| Crystal | Symmetry | lab value | Functional | Remark | Highest zone-center phonon frequency [cm⁻¹] |
|---|---|---|---|---|---|
| cubic diamond (carbon) | - | highest zone-centre phonon = 1333 cm⁻¹ (diamond, single crystal, confocal micro-Raman) | DFT-PBEsol | without LO-TO splitting | 1306 |
| Ge3C | P-4m2 | - | DFT-PBE | without LO-TO splitting | 540 |
| LaCo2B2 | I4/mmm | - | CHGNet 0.3.0 (machine-learned potential) | without LO-TO splitting | 543 |
| HfWSi | P3m1 | - | DFT (r2SCAN) | without LO-TO splitting | 433 |